Simulation summary

[PBEsol+DMFT] trigonal Ag3RhCo6 intermetallic (space group P3m1, #156): theoretical band gap = 0.00 eV
[HSE06] orthorhombic molybdenum boride (Mo3B4) (space group Immm, #71): theoretical band gap = 0.00 eV
[r2SCAN] rhombohedral Fe5Co2Pt intermetallic (space group R3m, #160), +3% biaxial strain in the (0001) plane: theoretical band gap = 0.00 eV
[HISS] monoclinic CH4N2S (space group P2_1/c, #14), at 4 GPa: theoretical band gap = 5.69 eV
[HSE06] orthorhombic AuPd4 intermetallic (space group Immm, #71) (remark: doubtful: it relaxed to a cell whose proportions differ from the given one's by over 8%): theoretical band gap = 0.00 eV
[HSE06+D3] monoclinic C10H6In2F4N4 (space group C2/m, #12): theoretical band gap = 4.44 eV
[HSE06] rhombohedral Ti7Ni6 intermetallic (space group R-3m, #166), -0.75% biaxial strain in the (0001) plane: theoretical band gap = 0.00 eV
[HSE06+D3] tetragonal CO2 (space group P4_2/mnm, #136), at 2 GPa: theoretical band gap = 8.42 eV
[r2SCAN] monoclinic hafnium tungsten oxide (HfWO5) (space group Cm, #8): theoretical band gap = 1.25 eV
[HISS] orthorhombic zirconium titanium cobalt silicide (Zr2TiCo2Si3) (space group Cmc2_1, #36), +1% biaxial strain in the (001) plane: theoretical band gap = 0.00 eV
[HSEsol] tetragonal silver cobalt tin sulfide (Ag2CoSnS4) (space group I-4, #82), +1% biaxial strain in the (001) plane: theoretical band gap = 1.78 eV
[HSE06+D3(BJ)] trigonal tin zinc selenide (SnZnSe2) (space group P3m1, #156), at 4 GPa: theoretical band gap = 0.44 eV
[PBEsol+SOC] hexagonal barium platinum nickel antimonide (Ba2PtNiSb2) (space group P-6m2, #187): theoretical band gap = 0.00 eV
[AK13] C4H3RuO4P (space group Cc): theoretical band gap = 3.41 eV
[HSE06] monoclinic strontium platinum silicide (Sr2Pt6Si) (space group C2/m, #12), +1.5% uniaxial strain along [100]: theoretical band gap = 0.00 eV
[HSE03] TiSiC2 (space group P63mc), +0.75% uniaxial strain along [11-20]: theoretical band gap = 1.75 eV
[r²SCAN0] tetragonal lithium ytterbium erbium fluoride (Li2YbErF8) (space group I-4, #82) (remark: 4f levels left out): theoretical band gap = 10.19 eV
[HSE06+D3(BJ)] triclinic C30H12O4 (space group P-1, #2), at 2 GPa: theoretical band gap = 1.75 eV; vs experiment: C30H12O4 (P-1): optical gap 2.2 eV (film, UV-vis absorption onset)
[HSE06] WMoIr2Co4 (space group Amm2): theoretical band gap = 0.00 eV
[rev-vdW-DF2] tetragonal ordered GaP0.5As0.5 (space group P-4m2, #115), on the lattice of In2PAs: theoretical band gap = 0.00 eV; vs experiment: unstrained GaP0.5As0.5 (alloy, F-43m): band gap 2.0 eV (300 K)
[PBEsol] hexagonal Co5Al intermetallic (space group P-62m, #189), at 4 GPa: theoretical band gap = 0.00 eV
[r2SCAN] TiW (space group P4/mmm): theoretical band gap = 0.00 eV
[HSE06] monoclinic lead titanium oxide (PbTi3O7) (space group P2_1/m, #11): theoretical band gap = 3.26 eV
[PBEsol] cubic calcium cerium oxide (CaCe2O4) (space group Fd-3m, #227): theoretical band gap = 0.00 eV